First-principles data

Task: estimate the HSE result for monoclinic Rb3Tb2YO6 (space group C2/m) (remark: 4f levels left out).
Answer: calculated Eg^dir 5.15 eV

Task: estimate the HSE result for tetragonal Al2TeO6 (space group P42/mnm).
Answer: calculated Eg^dir 4.23 eV, bandgap calculated with spin–orbit coupling (SOC) 4.24 eV and calculated minimum direct band gap with spin-orbit coupling 4.24 eV

When CaMgSi (Pnma) is measured, the band gap is 0.26 eV (photoemission).
Task: estimate the r²SCAN result for cubic calcium magnesium silicide (space group F-43m).
Answer: calculated Eg^dir 1.42 eV

Q: What does HSE give for orthorhombic RbPbMoF6 (space group Imma)?
A: The calculated Eg^dir is 3.22 eV.

As measured, PbF2 (CaF2 type, Fm-3m) has a band gap of 5.0 eV (approximate). As measured, PbF2 (Fm-3m) has a band gap of 5.84 eV (298 K, reflectance).
Task: estimate the HSE result for cotunnite-type plumbous fluoride.
Answer: calculated Eg^dir 5.83 eV, bandgap calculated with spin–orbit coupling (SOC) 5.20 eV and calculated minimum direct band gap with spin-orbit coupling 5.46 eV

Task: estimate the r²SCAN result for LuF3 (space group P-3m1).
Answer: calculated Eg^dir 7.43 eV

Experimentally, ZnSnO3 (R-3) has a band gap of 3.7 eV (powder, optical absorption).
Q: What does GW (G₀W₀@r2SCAN) give for ilmenite-type zinc tin trioxide?
A: The calculated Eg^dir is 3.85 eV, the Z factor at the valence band edge is 0.77, the quasiparticle residue at the bottom of the conduction band is 0.84, the bandgap calculated with spin–orbit coupling (SOC) is 3.74 eV and the calculated minimum direct band gap with spin-orbit coupling is 3.84 eV.

Q: What does HSE give for Eu(NO3)(OH)2 (space group P21)?
A: The calculated Eg^dir is 3.56 eV.

Task: estimate the r2SCAN+rVV10 result for C5H11CoNO7S (space group P21).
Answer: calculated Eg^dir 1.72 eV

Experimentally, MoO3 (orthorhombic alpha-MoO3, Pnma) has a smallest direct gap of 3.2 eV (nanostructure, diffuse reflectance spectroscopy). Experimentally, MoO3 (α) has a band gap of 3.0 eV (approximate, reported values vary from 2.7 to 3.2 eV).
Task: estimate the HSE result for monoclinic molybdic anhydride (space group Pc).
Answer: calculated Eg^dir 3.75 eV and bandgap calculated with spin–orbit coupling (SOC) 3.61 eV

Q: What does r²SCAN give for Sm3Si2O6Cl5 (space group C2/m) (remark: 4f levels left out)?
A: The calculated Eg^dir is 5.18 eV.

Task: estimate the HSE result for Ba2LaCu3O6 (space group P4/mmm).
Answer: calculated Eg^dir 2.71 eV

Q: What does HSE give for YNb3(PO4)6 (space group R3)?
A: The calculated Eg^dir is 4.61 eV and the bandgap calculated with spin–orbit coupling (SOC) is 4.59 eV.

Q: What does r2SCAN+rVV10 give for triclinic C15H19ClN2OS (space group P-1)?
A: The calculated Eg^dir is 2.78 eV.

Task: estimate the HSE result for orthorhombic Na5VO5 (space group Pbcm).
Answer: calculated Eg^dir 3.70 eV and bandgap calculated with spin–orbit coupling (SOC) 3.67 eV

Task: estimate the HSE result for IrAsTe (space group P213).
Answer: calculated Eg^dir 2.01 eV, bandgap calculated with spin–orbit coupling (SOC) 1.43 eV and calculated minimum direct band gap with spin-orbit coupling 1.95 eV

Q: What does HSE give for Ag3RhF6 (space group Fmmm)?
A: The calculated Eg^dir is 2.61 eV and the bandgap calculated with spin–orbit coupling (SOC) is 2.45 eV.

Q: What does r²SCAN give for monoclinic rubidium dihydrogen orthophosphate (space group P21/c)?
A: The calculated Eg^dir is 5.99 eV.

Q: What does GW (G₀W₀@r2SCAN) give for MgHf2O5 (space group Cmcm)?
A: The calculated Eg^dir is 7.16 eV, the Z factor at the valence band edge is 0.78, the quasiparticle residue at the bottom of the conduction band is 0.85, the bandgap calculated with spin–orbit coupling (SOC) is 7.15 eV and the calculated minimum direct band gap with spin-orbit coupling is 7.15 eV.

Q: What does HSE give for monoclinic CsPHS3 (space group Cm)?
A: The calculated Eg^dir is 2.94 eV and the bandgap calculated with spin–orbit coupling (SOC) is 2.94 eV.

Q: What does HSE give for monoclinic BaCaAgF7 (space group P21/c)?
A: The calculated Eg^dir is 2.79 eV.

Q: What does HSE give for trigonal K3Na2HgF9 (space group P-3m1)?
A: The calculated Eg^dir is 0.81 eV.

Task: estimate the HSE result for tetragonal SmMnSbO (space group P4/nmm) (remark: 4f levels left out).
Answer: calculated Eg^dir 1.45 eV and bandgap calculated with spin–orbit coupling (SOC) 0.92 eV

Q: What does HSE give for langasite-type lanthanum gallium germanate?
A: The calculated Eg^dir is 5.25 eV and the bandgap calculated with spin–orbit coupling (SOC) is 5.22 eV.

Task: estimate the HSE result for monoclinic ordered CuIn0.5Al0.5SeS (space group C2).
Answer: calculated Eg^dir 1.74 eV and bandgap calculated with spin–orbit coupling (SOC) 1.73 eV

Task: estimate the r²SCAN result for YbIrF6 (space group Fm-3m).
Answer: calculated Eg^dir 0.10 eV and bandgap calculated with spin–orbit coupling (SOC) 0.06 eV

Q: What does HSE give for tetragonal Tl4SnTe3 (space group I4/mcm)?
A: The calculated Eg^dir is 0.22 eV, the bandgap calculated with spin–orbit coupling (SOC) is 0.06 eV and the calculated minimum direct band gap with spin-orbit coupling is 0.06 eV.

Q: What does HSE give for cubic Fr2KLaCl6 (space group Fm-3m)?
A: The calculated Eg^dir is 6.22 eV, the bandgap calculated with spin–orbit coupling (SOC) is 6.20 eV and the calculated minimum direct band gap with spin-orbit coupling is 6.20 eV.

Q: What does HSE give for KGdO2 (space group P63/mmc)?
A: The calculated Eg^dir is 5.41 eV.

Q: What does HSE give for trigonal CsRbZrF6 (space group P-31c)?
A: The calculated Eg^dir is 8.79 eV and the bandgap calculated with spin–orbit coupling (SOC) is 8.78 eV.

Q: What does HSE give for orthorhombic Ba2MnAs2 (space group Ibam)?
A: The calculated Eg^dir is 1.23 eV.

Task: estimate the r²SCAN result for rhombohedral Li8TcO6 (space group R-3).
Answer: calculated Eg^dir 2.17 eV